zinc blende HgTe, under 2 GPa by DFT (r2SCAN) -> volume per atom 34.0 Å³ per atom; vs observed: HgTe (F-43m) at ambient pressure: volume = 33.85 Å³/atom (diffraction)